Relaxed structures from a DFT study of Rh on Pb's site in PbS (Fm-3m)

They can include metastable forms and reference structures, such as a clean host or a free molecule. Learned potentials proposed many of the starting structures, and made any amorphous part.

A periodic cell (Pb63RhS64, charge -3), relaxed in r2SCAN+rVV10:
128
Lattice="-11.8838 0 11.8838 0 11.8838 11.8838 -11.8838 11.8838 0" pbc="T T T"
S -2.977 2.96 2.975
S -5.942 5.938 2.975
Pb -2.965 5.923 2.96
S -8.917 8.904 2.981
Pb -8.982 11.885 2.951
Pb -11.882 14.774 2.978
S -11.884 11.87 3.057
S -5.912 2.972 5.925
Pb -11.876 5.934 5.949
Pb -5.934 5.942 5.94
S -2.968 5.937 5.948
S -8.906 5.956 5.926
Pb -14.847 8.917 5.949
S -11.884 8.884 5.94
Pb -8.923 8.925 5.938
S -5.939 8.909 5.941
Pb -11.893 11.878 5.914
S -8.911 11.888 5.94
Pb -14.835 14.839 5.946
Pb -17.846 11.89 5.974
S -14.864 11.878 5.959
S -11.862 14.836 5.978
Pb -11.872 17.815 5.954
S -8.789 3.079 8.811
Pb -11.874 2.999 8.895
Pb -14.843 5.949 8.929
Pb -8.901 5.98 8.917
S -5.918 5.96 8.911
S -14.867 8.917 8.915
Pb -11.882 8.937 8.921
S -8.901 8.941 8.913
Pb -5.93 8.937 8.927
S -2.979 8.911 8.921
Pb -17.858 8.958 8.927
S -17.778 11.901 8.933
Pb -14.86 11.889 8.927
Pb -8.919 11.907 8.93
S -5.935 11.887 8.925
Pb -11.867 14.837 8.928
Pb -17.811 14.855 8.909
S -14.81 14.861 8.91
S -8.869 14.865 8.905
Pb -14.836 17.825 8.928
S -11.87 17.794 8.927
S -11.867 6.066 8.951
S -11.86 11.913 8.958
Pb -2.906 11.915 9.012
Pb -11.876 20.801 8.99
Pb -9.13 0.153 9.1
Rh -11.405 1.141 10.729
Pb -9.126 2.779 11.728
S -14.861 5.925 11.892
Pb -5.965 5.911 11.874
Pb -11.869 5.952 11.889
S -8.916 5.984 11.867
S -17.822 8.899 11.887
Pb -14.867 8.91 11.888
S -11.88 8.89 11.898
Pb -8.914 8.909 11.884
S -5.933 8.895 11.89
Pb -2.922 8.961 11.885
S -20.792 11.831 11.946
Pb -17.877 11.887 11.874
S -14.869 11.868 11.915
Pb -11.876 11.898 11.869
S -8.938 11.902 11.87
Pb -5.903 11.878 11.895
S -3.04 11.859 11.919
S -17.775 14.838 11.87
Pb -14.87 14.841 11.88
S -11.86 14.81 11.87
Pb -8.925 14.836 11.861
S -5.93 14.848 11.882
Pb -2.911 14.754 11.854
S -14.869 17.821 11.893
S -8.91 17.835 11.88
Pb -11.889 17.852 11.886
S -11.881 20.713 11.903
Pb -8.981 20.82 11.88
S -11.933 2.994 12.039
Pb -8.932 5.905 14.821
Pb -17.838 8.919 14.844
Pb -5.951 8.915 14.846
Pb -17.864 14.833 14.81
Pb -11.886 14.841 14.838
Pb -5.935 14.837 14.827
S -8.9 14.855 14.833
Pb -14.852 17.816 14.848
Pb -8.927 17.826 14.841
Pb -11.891 20.851 14.8
Pb -14.806 23.761 14.809
S -11.888 5.932 14.888
S -14.862 8.899 14.866
Pb -11.886 8.902 14.869
S -8.91 8.899 14.87
S -17.827 11.877 14.875
Pb -14.863 11.878 14.863
S -11.89 11.87 14.891
Pb -8.916 11.88 14.861
S -5.94 11.874 14.878
S -20.804 14.833 14.858
S -14.865 14.85 14.855
S -17.833 17.819 14.855
S -11.89 17.827 14.89
S -14.857 20.787 14.862
S -11.862 14.812 17.721
Pb -14.843 8.924 17.844
S -11.884 8.881 17.83
Pb -17.816 11.891 17.836
Pb -11.859 11.882 17.826
S -8.913 11.902 17.79
Pb -20.801 14.845 17.806
Pb -14.843 14.833 17.822
Pb -8.901 14.847 17.79
S -17.807 14.854 17.812
S -20.785 17.837 17.813
Pb -17.828 17.82 17.827
S -14.846 17.823 17.83
S -17.828 20.794 17.828
Pb -8.929 8.942 17.856
S -14.856 11.878 17.853
S -11.949 11.728 20.763
Pb -17.814 14.853 20.797
S -14.853 14.871 20.786
Pb -20.802 17.847 20.803
S -17.81 17.842 20.794
S -20.797 20.797 20.816
Pb -17.82 17.814 23.758

A periodic cell (Pb26RhS27, charge -3), relaxed in r2SCAN+rVV10 with forces of up to 0.21 eV/Å left:
54
Lattice="8.9129 0 -8.9129 0 8.9129 -8.9129 8.9129 8.9129 0" pbc="T T T"
Pb 14.955 14.95 -17.761
S 8.916 9.02 -14.873
S 11.877 11.858 -14.87
Pb 14.907 17.776 -14.946
Pb 11.89 14.813 -14.832
S 14.845 14.817 -14.806
S 5.919 8.912 -11.889
Pb 8.877 8.921 -11.871
S 11.895 8.87 -11.85
S 8.905 11.901 -11.922
Pb 11.855 11.86 -11.874
S 14.84 11.873 -11.871
S 11.897 14.801 -11.907
Pb 8.903 2.959 -11.835
Pb 5.969 5.935 -11.828
S 8.886 5.944 -11.754
Pb 11.899 5.93 -11.815
Pb 14.882 8.91 -11.84
Pb 5.958 11.89 -11.849
S 8.849 14.834 -9.091
S 8.765 9.031 -9.008
Pb 11.789 2.93 -8.897
Pb 5.968 2.966 -8.904
S 8.893 3.103 -8.943
S 11.937 5.876 -8.918
S 5.965 5.958 -8.872
Pb 8.93 5.951 -8.891
S 2.771 8.941 -8.927
Pb 5.872 8.925 -8.936
Pb 11.876 8.91 -8.904
S 14.718 8.973 -8.928
S 11.875 11.838 -8.925
S 5.922 11.924 -8.897
Pb 8.907 11.927 -8.9
Pb 2.815 6.064 -8.771
Rh 0.611 7.8 -7.901
Pb 2.824 8.779 -6.083
Pb 8.914 2.96 -6.016
S 8.889 11.812 -5.971
Pb 5.941 11.851 -5.958
S 5.927 2.939 -5.917
Pb 5.993 5.934 -5.922
S 8.94 5.895 -5.928
Pb 0.066 6.002 -5.944
S 5.986 8.899 -5.924
Pb 8.895 8.911 -5.932
S 11.947 8.88 -5.895
Pb 11.883 11.814 -5.94
S 3.111 5.806 -5.847
S 8.898 8.947 -3.075
S 2.972 2.925 -2.979
Pb 8.96 6.011 -2.954
S 5.912 5.935 -2.925
Pb 11.791 8.891 -2.938

A periodic cell (Pb63RhS64, charge -3), relaxed in r2SCAN+rVV10:
128
Lattice="-11.8838 0 11.8838 0 11.8838 11.8838 -11.8838 11.8838 0" pbc="T T T"
Pb -9.093 9.092 0.124
Rh -11.258 10.835 1.038
Pb -9.095 11.772 2.807
Pb -11.865 8.979 2.891
S -2.991 2.984 2.956
S -5.925 5.933 2.966
S -11.94 12.016 2.953
S -8.804 8.813 3.075
S -5.943 2.983 5.936
Pb -2.965 2.969 5.914
Pb -5.937 5.949 5.938
S -2.975 5.949 5.934
Pb -11.88 5.968 5.917
Pb -14.829 8.937 5.934
S -14.87 11.894 5.924
Pb -11.882 11.888 5.913
Pb -8.929 14.832 5.91
S -11.887 14.886 5.937
S -8.91 5.931 5.956
S -11.867 8.95 6.035
Pb -8.91 8.923 5.97
S -5.922 8.923 5.955
S -8.927 11.87 5.966
S -8.918 2.99 8.89
Pb -5.958 2.976 8.909
Pb -14.852 5.961 8.912
S -11.89 5.951 8.877
Pb -8.923 5.95 8.924
S -5.944 5.951 8.902
Pb -2.963 5.973 8.919
Pb -17.851 8.935 8.945
S -14.871 8.93 8.907
Pb -11.888 8.934 8.912
S -8.912 8.921 8.942
Pb -5.935 8.937 8.926
S -2.989 8.936 8.904
S -17.83 11.898 8.888
Pb -14.867 11.893 8.903
S -11.887 11.904 8.854
Pb -8.926 11.898 8.9
S -5.946 11.898 8.882
S -14.866 14.873 8.897
Pb -11.883 14.87 8.893
S -8.917 14.876 8.891
Pb -5.955 14.86 8.908
S -11.888 17.835 8.875
Pb -8.928 17.861 8.94
S -20.909 11.945 11.835
S -3.044 11.924 11.842
S -11.926 20.796 11.758
Pb -14.806 2.935 11.874
Pb -8.995 2.939 11.873
S -11.895 3.06 11.862
Pb -11.888 5.926 11.876
S -8.917 5.949 11.885
Pb -17.85 5.979 11.882
S -14.879 5.962 11.872
Pb -5.942 5.964 11.883
S -17.772 8.941 11.894
Pb -14.867 8.936 11.881
Pb -8.917 8.931 11.895
S -5.939 8.931 11.883
S -11.862 8.989 11.901
Pb -2.898 9.017 11.894
Pb -17.909 11.892 11.87
S -14.917 11.909 11.864
Pb -11.902 11.892 11.876
S -8.975 11.873 11.882
Pb -5.906 11.902 11.874
S -17.823 14.877 11.872
Pb -14.87 14.863 11.878
S -11.886 14.899 11.866
Pb -8.923 14.87 11.871
S -5.939 14.884 11.87
S -14.875 17.847 11.874
Pb -11.875 17.847 11.877
S -8.924 17.792 11.898
Pb -2.901 11.878 14.75
Pb -11.882 2.958 14.768
Pb -8.922 5.944 14.838
Pb -14.838 5.954 14.838
S -11.877 5.969 14.841
Pb -17.809 8.922 14.85
Pb -11.869 8.934 14.832
Pb -5.939 8.927 14.843
S -17.793 11.876 14.826
Pb -14.874 11.893 14.833
S -11.884 11.86 14.782
Pb -8.93 11.874 14.836
S -5.949 11.887 14.837
Pb -17.854 14.825 14.833
S -8.914 14.826 14.846
Pb -5.94 14.842 14.835
S -20.805 14.875 14.834
S -14.876 14.866 14.845
Pb -11.893 14.854 14.834
S -11.871 17.725 14.825
Pb -14.831 17.84 14.834
Pb -8.912 17.797 14.848
S -14.821 8.915 14.86
S -8.892 8.923 14.853
S -17.814 17.822 14.851
S -14.871 20.805 14.855
Pb -11.879 5.958 17.808
Pb -14.837 8.933 17.815
S -11.875 8.93 17.799
Pb -8.916 8.928 17.827
Pb -17.85 11.887 17.792
S -14.873 11.895 17.81
Pb -11.886 11.895 17.841
S -8.917 11.884 17.82
Pb -5.944 11.886 17.802
Pb -8.926 14.846 17.816
S -17.833 14.863 17.814
Pb -14.854 14.857 17.809
S -11.89 14.886 17.821
S -20.792 17.821 17.833
Pb -17.828 17.835 17.819
S -14.854 17.836 17.816
S -17.812 20.803 17.834
S -11.905 11.906 20.706
Pb -11.881 8.995 20.807
Pb -14.808 11.898 20.834
Pb -9 11.894 20.832
Pb -11.889 14.81 20.841
S -14.862 14.873 20.783
S -17.834 17.839 20.789
S -20.806 20.823 20.779

A periodic cell (Pb26RhS27, charge -3), relaxed in r2SCAN+rVV10:
54
Lattice="8.9129 0 -8.9129 0 8.9129 -8.9129 8.9129 8.9129 0" pbc="T T T"
Pb 8.994 6.075 -14.874
Pb 11.831 8.9 -14.883
S 11.826 11.862 -14.892
S 14.817 14.893 -14.887
S 8.862 9.003 -14.803
Pb 8.942 11.907 -14.826
Pb 14.906 11.92 -14.81
Pb 11.926 14.881 -14.84
S 11.948 14.759 -12.039
S 8.89 5.941 -11.933
S 11.904 8.926 -11.941
S 5.948 8.96 -11.906
Pb 8.891 8.966 -11.891
Pb 11.899 11.849 -11.854
S 8.887 11.903 -11.909
S 14.82 11.917 -11.907
Pb 8.949 3.019 -11.776
Pb 6.042 6.014 -11.843
Pb 14.878 8.967 -11.807
Pb 5.994 11.933 -11.8
Pb 9.118 15.101 -11.592
Pb 11.683 17.677 -11.62
Rh 10.134 16.537 -9.254
S 11.854 5.943 -9
S 6.055 6.066 -8.971
S 11.746 11.806 -8.968
Pb 6.032 3.009 -8.86
Pb 11.817 3.013 -8.881
S 8.811 3.092 -8.92
Pb 14.83 6.102 -8.866
Pb 11.875 8.923 -8.88
Pb 5.968 8.98 -8.911
S 8.809 9.005 -8.916
S 14.728 9.046 -8.917
S 2.977 9.096 -8.85
Pb 8.911 11.89 -8.873
S 5.819 11.995 -8.927
Pb 3.111 5.844 -8.807
Pb 8.933 5.992 -8.848
S 8.686 14.787 -8.831
S 5.88 3.021 -5.957
S 8.871 5.981 -5.964
S 11.852 8.906 -5.967
S 8.855 11.95 -5.954
Pb 5.993 0.062 -5.933
Pb 2.982 2.94 -5.853
S 2.954 5.889 -5.949
Pb 6.033 6.023 -5.854
S 5.875 8.967 -5.929
Pb 8.945 8.961 -5.927
S 8.839 9.02 -3.082
S 2.934 2.966 -3.008
S 5.924 5.973 -3.015
Pb 3.02 5.96 -2.939

A periodic cell (Pb63RhS64, charge -3), relaxed in r2SCAN+rVV10:
128
Lattice="-11.8838 0 11.8838 0 11.8838 11.8838 -11.8838 11.8838 0" pbc="T T T"
Pb -2.908 2.915 0.006
Pb -11.834 9.002 2.92
Pb -8.994 11.838 2.913
Pb -14.793 11.887 2.919
Pb -11.877 14.798 2.921
S -2.972 2.978 2.971
S -5.943 5.942 2.961
S -8.878 8.879 2.974
S -11.901 11.898 3.027
S -5.941 2.973 5.944
Pb -11.872 5.949 5.935
S -8.91 5.923 5.927
Pb -5.937 5.943 5.946
S -2.971 5.949 5.947
Pb -14.819 8.93 5.934
S -11.874 8.917 5.939
Pb -8.901 8.908 5.934
S -5.92 8.912 5.924
S -14.871 11.893 5.933
Pb -11.886 11.886 5.902
S -8.919 11.876 5.94
Pb -5.943 11.876 5.931
Pb -8.922 14.825 5.928
Pb -14.843 14.851 5.95
S -11.886 14.87 5.931
S -8.932 2.97 8.917
Pb -14.841 5.941 8.924
S -11.882 5.933 8.905
Pb -8.917 5.919 8.922
S -5.932 5.933 8.9
Pb -17.773 8.926 8.897
S -14.827 8.914 8.901
Pb -11.85 8.93 8.924
S -8.9 8.903 8.87
Pb -5.912 8.923 8.92
S -2.969 8.936 8.922
S -17.79 11.867 8.914
Pb -14.852 11.89 8.914
S -11.863 11.867 8.918
Pb -8.921 11.858 8.914
S -5.933 11.883 8.909
Pb -17.855 14.822 8.929
S -8.912 14.826 8.902
Pb -5.934 14.845 8.919
S -14.868 14.87 8.908
Pb -11.882 14.858 8.913
S -11.869 17.791 8.913
Pb -8.922 17.779 8.897
Pb -14.817 17.868 8.932
Pb -11.875 2.95 8.974
Pb -2.946 11.882 8.972
Pb -8.99 2.977 11.882
S -11.898 3.05 11.878
S -14.904 5.94 11.887
Pb -11.881 5.916 11.889
S -8.938 5.984 11.87
Pb -5.95 5.953 11.874
Pb -20.671 8.792 11.884
Pb -14.809 8.928 11.887
Pb -8.919 8.927 11.869
S -5.981 8.943 11.862
S -17.686 8.982 11.862
S -11.859 8.954 11.864
Pb -2.978 8.998 11.885
Pb -17.803 11.891 11.862
S -14.861 11.899 11.882
Pb -11.861 11.868 11.871
S -8.946 11.853 11.858
Pb -5.908 11.886 11.892
S -3.047 11.898 11.876
Pb -8.921 14.812 11.883
S -17.828 14.897 11.883
Pb -14.862 14.865 11.884
S -11.898 14.862 11.879
S -5.937 14.896 11.884
S -8.983 17.683 11.866
S -14.901 17.837 11.886
Pb -11.892 17.805 11.872
S -20.732 12.062 11.969
S -12.054 20.754 11.961
Pb -8.923 5.937 14.841
S -8.899 8.901 14.808
Pb -5.935 8.927 14.839
S -11.901 11.895 14.826
Pb -17.839 14.842 14.844
S -17.831 17.831 14.849
Pb -14.841 17.844 14.849
Pb -14.841 5.948 14.856
S -11.89 5.943 14.864
Pb -17.798 8.929 14.858
S -14.839 8.915 14.865
Pb -11.868 8.921 14.872
S -17.838 11.888 14.858
Pb -14.849 11.887 14.857
Pb -8.915 11.873 14.862
S -5.946 11.889 14.861
S -20.8 14.85 14.865
S -8.91 14.841 14.867
Pb -5.941 14.846 14.853
S -14.86 14.866 14.861
Pb -11.881 14.852 14.862
S -11.889 17.835 14.859
Pb -8.922 17.803 14.856
S -14.848 20.807 14.864
S -11.861 8.927 17.785
Pb -8.904 8.913 17.813
S -14.872 11.89 17.818
Pb -11.864 11.875 17.849
S -8.927 11.863 17.784
Pb -5.971 11.878 17.849
Pb -14.84 14.847 17.836
S -17.821 14.858 17.821
S -11.883 14.87 17.819
S -20.796 17.804 17.802
Pb -17.821 17.824 17.818
S -14.859 17.828 17.824
S -17.801 20.796 17.795
Pb -14.794 8.934 17.872
Pb -8.923 14.798 17.864
Pb -23.756 17.86 17.854
S -11.946 11.945 20.697
S -20.686 20.686 20.668
S -14.864 14.866 20.799
S -17.812 17.814 20.789
Pb -23.583 21.013 21.059
Pb -21 23.594 21.06
Rh -22.5 22.519 23.408
Pb -17.819 17.82 23.763

A periodic cell (Pb26RhS27, charge -2, atomic moments summing to 0.9 μB), relaxed in r2SCAN+rVV10 with forces of up to 0.13 eV/Å left:
54
Lattice="8.9129 0 -8.9129 0 8.9129 -8.9129 8.9129 8.9129 0" pbc="T T T"
Pb 14.954 14.942 -17.766
Rh 16.78 17.123 -17.188
S 8.949 8.817 -15.101
Pb 14.975 17.705 -14.989
S 11.833 11.874 -14.92
S 14.757 14.738 -14.799
Pb 8.921 8.934 -11.975
S 11.907 8.927 -11.966
S 8.914 11.923 -12
Pb 5.946 5.948 -11.866
S 8.928 5.941 -11.922
Pb 11.906 5.98 -11.893
S 5.938 8.912 -11.86
Pb 5.996 11.88 -11.887
Pb 11.909 11.881 -11.899
S 14.856 11.892 -11.932
S 11.89 14.852 -11.936
S 8.993 9.084 -9.164
S 14.771 9.045 -9.061
S 8.921 3.145 -9.005
Pb 8.92 5.955 -8.95
S 11.835 5.953 -8.965
Pb 5.935 8.929 -8.951
S 3.082 8.95 -8.978
Pb 8.948 11.934 -8.96
S 11.881 11.94 -8.982
Pb 6.024 3.002 -8.93
S 5.902 5.914 -8.917
Pb 2.949 6.039 -8.927
Pb 11.862 8.953 -8.943
S 5.945 11.846 -8.948
Pb 2.971 11.857 -8.929
S 8.961 15.044 -8.93
Pb 8.92 2.914 -6.059
S 5.912 2.939 -5.987
S 8.877 5.835 -5.952
S 2.944 5.901 -5.986
Pb 5.936 5.923 -5.95
Pb 11.842 5.931 -5.968
Pb 2.947 8.892 -6.032
Pb 8.933 8.902 -5.984
S 11.815 8.89 -5.994
Pb 5.951 11.825 -5.959
S 8.87 11.823 -6.037
Pb 11.917 11.862 -5.983
Pb 8.882 14.882 -6.032
S 5.867 8.868 -5.931
S 8.931 8.927 -3.181
Pb 2.97 0.014 -2.962
Pb 0.034 2.947 -2.956
S 2.97 2.996 -3.036
S 5.956 5.929 -2.988
Pb 8.922 6.019 -2.962
Pb 6.024 8.914 -3.002

A periodic cell (Pb63RhS64, charge -2, atomic moments summing to 0.9 μB), relaxed in r2SCAN+rVV10:
128
Lattice="-11.8838 0 11.8838 0 11.8838 11.8838 -11.8838 11.8838 0" pbc="T T T"
S -11.803 11.851 2.761
S -2.943 2.968 2.947
S -5.934 5.942 2.976
Pb -8.909 5.958 2.959
S -8.909 8.923 2.974
Pb -5.916 0.01 5.927
Pb -8.895 2.979 5.932
S -5.923 2.982 5.934
Pb -11.869 5.95 5.942
Pb -5.926 5.95 5.946
S -2.959 5.943 5.949
S -8.897 5.958 5.936
Pb -8.909 8.938 5.936
Pb -11.884 11.882 5.902
S -8.891 11.9 5.916
Pb -14.829 14.841 5.918
S -11.867 14.873 5.924
Pb -14.851 8.921 5.975
S -11.882 8.936 5.96
S -5.935 8.921 5.954
S -14.831 11.878 5.993
S -11.852 11.914 8.796
S -8.895 2.995 8.903
Pb -14.833 5.965 8.924
S -11.861 5.971 8.891
Pb -8.893 5.966 8.917
S -5.919 5.965 8.913
Pb -17.813 8.939 8.931
S -14.842 8.935 8.943
Pb -11.865 8.943 8.91
S -8.89 8.935 8.908
Pb -5.905 8.948 8.943
S -2.943 8.951 8.929
S -17.805 11.905 8.884
Pb -14.832 11.907 8.902
Pb -8.89 11.905 8.886
S -5.927 11.903 8.883
Pb -17.8 14.871 8.912
S -14.832 14.886 8.891
Pb -11.867 14.889 8.889
S -8.891 14.883 8.897
Pb -14.824 17.863 8.938
S -11.863 17.862 8.902
Pb -8.937 0.025 8.953
Pb -11.864 2.941 8.956
S -3.034 12.034 11.718
S -8.89 11.916 11.849
Pb -8.943 2.937 11.877
Pb -14.773 2.994 11.87
S -11.856 3.076 11.865
Pb -11.864 5.93 11.882
Pb -17.809 5.967 11.888
S -14.841 5.984 11.885
S -8.883 5.965 11.877
Pb -5.919 5.966 11.887
S -17.811 8.936 11.897
Pb -8.896 8.942 11.879
S -5.968 8.942 11.902
Pb -20.815 9.018 11.889
Pb -14.838 8.951 11.893
S -11.878 9.015 11.885
S -20.696 11.911 11.859
Pb -17.838 11.907 11.864
S -14.783 11.886 11.889
Pb -11.879 11.91 11.872
Pb -5.954 11.893 11.887
S -17.817 14.887 11.878
Pb -14.838 14.875 11.874
Pb -8.89 14.889 11.874
S -5.935 14.889 11.88
S -11.863 14.965 11.867
S -14.834 17.778 11.899
Pb -11.879 17.872 11.893
S -8.89 17.851 11.879
S -11.823 20.996 11.937
Pb -14.739 20.903 11.977
Rh -12.963 23.07 12.593
Pb -14.736 23.68 14.747
Pb -11.876 2.917 14.761
Pb -14.834 5.939 14.849
S -11.874 5.934 14.847
Pb -8.917 5.945 14.844
Pb -11.884 8.932 14.843
Pb -20.812 11.888 14.761
S -17.807 11.884 14.839
Pb -14.839 11.881 14.826
S -11.883 11.893 14.756
Pb -8.893 11.897 14.834
S -5.969 11.876 14.835
Pb -17.818 14.845 14.843
S -14.846 14.833 14.848
Pb -5.907 14.835 14.838
S -20.781 14.873 14.845
Pb -11.868 14.866 14.841
S -8.893 14.87 14.847
S -11.88 17.819 14.842
Pb -11.909 20.845 14.819
Pb -17.811 8.927 14.852
S -14.852 8.905 14.877
S -8.933 8.923 14.859
Pb -5.959 8.919 14.858
S -17.823 17.821 14.858
Pb -14.85 17.802 14.859
S -14.916 20.722 14.942
Pb -11.874 5.959 17.822
Pb -14.834 8.928 17.837
S -11.876 8.935 17.841
Pb -8.916 8.933 17.83
Pb -17.807 11.893 17.81
S -14.835 11.889 17.783
Pb -11.853 11.9 17.848
S -8.885 11.899 17.801
Pb -20.788 14.86 17.805
S -17.813 14.868 17.822
Pb -14.834 14.854 17.819
S -11.864 14.881 17.813
S -20.782 17.839 17.822
Pb -17.819 17.83 17.833
S -14.843 17.823 17.838
S -17.825 20.806 17.842
S -11.851 11.924 20.694
Pb -14.77 11.914 20.773
Pb -17.793 14.863 20.803
S -14.828 14.897 20.771
S -17.81 17.845 20.795
Pb -20.788 17.862 20.803
S -20.777 20.826 20.791
Pb -11.874 9.027 20.859

A periodic cell (Pb26RhS27, charge -2, atomic moments summing to 0.8 μB), relaxed in r2SCAN+rVV10 with forces of up to 0.15 eV/Å left:
54
Lattice="8.9129 0 -8.9129 0 8.9129 -8.9129 8.9129 8.9129 0" pbc="T T T"
Pb 6.084 8.904 -14.937
Pb 8.921 11.769 -14.876
S 11.922 11.849 -14.9
Pb 11.921 14.83 -14.88
S 14.877 14.844 -14.892
S 8.943 8.834 -14.755
S 14.754 11.974 -11.997
S 8.915 5.873 -11.872
Pb 5.962 5.984 -11.906
S 5.909 8.909 -11.95
Pb 8.939 8.855 -11.908
S 11.862 8.88 -11.914
S 8.898 11.791 -11.872
Pb 11.854 11.848 -11.911
S 11.897 14.815 -11.923
Pb 2.966 8.903 -11.849
Pb 14.981 8.992 -11.814
Pb 8.951 14.763 -11.816
Rh 17.289 9.88 -10.01
Pb 2.942 11.787 -8.97
S 11.902 11.83 -8.957
Pb 14.999 11.77 -9.043
Pb 8.968 5.854 -8.914
S 11.935 5.86 -8.947
S 5.975 5.96 -8.943
S 9.171 8.743 -8.869
S 3.163 8.847 -8.928
Pb 5.97 8.886 -8.946
Pb 11.952 8.86 -8.925
S 15.281 8.93 -8.948
Pb 8.927 11.822 -8.931
S 5.943 11.947 -8.937
S 8.963 14.634 -8.899
Pb 11.906 14.83 -8.924
Pb 6.104 14.884 -8.938
S 8.98 2.875 -8.753
S 3.006 5.902 -5.975
Pb 6.017 5.932 -5.952
Pb 8.975 8.841 -5.978
Pb 2.986 8.879 -6.008
S 5.95 8.909 -5.983
S 8.938 11.815 -5.987
Pb 11.912 11.837 -5.996
Pb 5.929 11.869 -6.031
Pb 8.966 14.843 -5.99
S 5.966 2.974 -5.938
S 8.943 5.854 -5.932
S 11.922 8.875 -5.95
S 2.976 2.948 -3.012
Pb 5.947 2.954 -3.007
Pb 3.019 5.932 -2.958
S 5.945 5.915 -2.989
S 8.957 8.647 -3.007
Pb 8.846 11.866 -3.042

A periodic cell (Pb63RhS64, charge -2, atomic moments summing to 0.9 μB), relaxed in r2SCAN+rVV10:
128
Lattice="-11.8838 0 11.8838 0 11.8838 11.8838 -11.8838 11.8838 0" pbc="T T T"
Pb -11.856 8.958 2.924
Pb -14.728 11.892 2.915
S -2.944 2.959 2.972
Pb -8.898 5.933 2.971
S -5.92 5.933 2.975
S -8.886 8.903 2.976
Pb -11.857 14.787 2.97
S -11.84 11.869 3.062
S -5.941 2.968 5.934
Pb -11.876 5.932 5.949
S -8.895 5.929 5.949
Pb -5.924 5.939 5.944
S -2.957 5.945 5.936
Pb -14.827 8.928 5.935
S -11.862 8.885 5.947
Pb -8.895 8.911 5.947
S -5.92 8.908 5.948
Pb -17.802 11.882 5.945
S -14.828 11.888 5.933
Pb -11.865 11.874 5.919
S -8.871 11.871 5.946
Pb -14.836 14.847 5.941
Pb -8.915 14.837 5.946
S -11.88 14.838 5.985
Pb -11.875 17.811 5.955
S -8.922 2.94 8.932
Pb -8.918 5.918 8.93
S -5.935 5.944 8.914
Pb -14.851 5.981 8.905
S -11.89 5.973 8.936
Pb -17.809 8.925 8.923
S -14.833 8.944 8.916
Pb -11.861 8.909 8.924
S -8.882 8.891 8.918
Pb -5.899 8.934 8.928
S -2.94 8.909 8.922
S -17.789 11.885 8.924
Pb -14.818 11.895 8.919
Pb -8.885 11.874 8.919
S -5.942 11.896 8.927
Pb -17.823 14.848 8.918
Pb -11.881 14.829 8.931
S -8.927 14.844 8.915
S -14.865 14.854 8.91
Pb -5.957 14.855 8.909
Pb -14.831 17.826 8.923
S -11.874 17.774 8.922
Pb -8.912 17.816 8.924
Pb -20.811 11.875 8.982
S -11.857 11.869 8.991
Pb -11.853 20.792 8.981
Pb -17.805 5.932 11.885
Pb -11.879 5.934 11.892
S -8.874 5.928 11.89
S -14.824 5.975 11.871
Pb -20.82 8.95 11.887
S -17.812 8.894 11.89
Pb -14.832 8.912 11.89
S -11.864 8.86 11.895
Pb -8.873 8.898 11.885
S -5.921 8.902 11.889
S -20.694 11.863 11.897
Pb -17.84 11.875 11.883
S -14.733 11.895 11.875
Pb -11.866 11.877 11.884
S -8.759 11.873 11.885
Pb -5.882 11.893 11.875
S -2.695 11.887 11.871
Pb -20.815 14.775 11.885
S -17.802 14.841 11.88
Pb -14.829 14.847 11.872
S -11.876 14.767 11.895
Pb -8.892 14.842 11.888
S -5.957 14.839 11.868
Pb -17.803 17.82 11.883
S -14.828 17.833 11.878
Pb -11.864 17.845 11.892
S -8.868 17.812 11.892
S -11.849 20.703 11.899
Pb -14.732 20.849 11.874
S -11.838 2.934 12.008
Pb -14.826 5.924 14.841
Pb -20.818 11.875 14.812
Pb -17.814 14.842 14.841
Pb -5.906 14.838 14.832
S -14.838 14.851 14.822
Pb -14.827 17.832 14.838
S -11.863 5.937 14.884
Pb -17.8 8.914 14.856
S -14.829 8.903 14.865
Pb -11.864 8.899 14.869
S -8.883 8.898 14.866
S -17.805 11.877 14.873
Pb -14.828 11.877 14.853
S -11.863 11.868 14.907
Pb -8.875 11.878 14.862
S -5.912 11.875 14.868
S -20.762 14.837 14.871
Pb -11.867 14.838 14.857
S -8.888 14.845 14.867
Pb -20.784 17.802 14.851
S -17.805 17.82 14.861
S -11.861 17.813 14.883
Pb -17.785 20.801 14.85
S -14.827 20.786 14.865
Pb -14.824 8.929 17.844
S -11.865 8.884 17.825
Pb -17.801 11.88 17.832
S -14.82 11.895 17.792
Pb -11.873 11.875 17.831
S -8.875 11.871 17.83
S -17.832 14.849 17.813
S -11.896 14.824 17.794
Pb -8.923 14.833 17.842
Pb -14.854 14.858 17.784
S -20.777 17.815 17.831
Pb -17.816 17.828 17.823
S -14.841 17.837 17.81
Pb -20.782 20.794 17.844
S -17.807 20.789 17.828
S -14.932 14.943 20.704
S -11.815 11.745 20.825
Pb -11.965 14.808 20.844
S -17.828 17.834 20.799
S -20.759 20.771 20.809
Pb -14.725 11.968 20.886
Rh -12.522 12.825 22.803
Pb -14.739 14.764 23.682
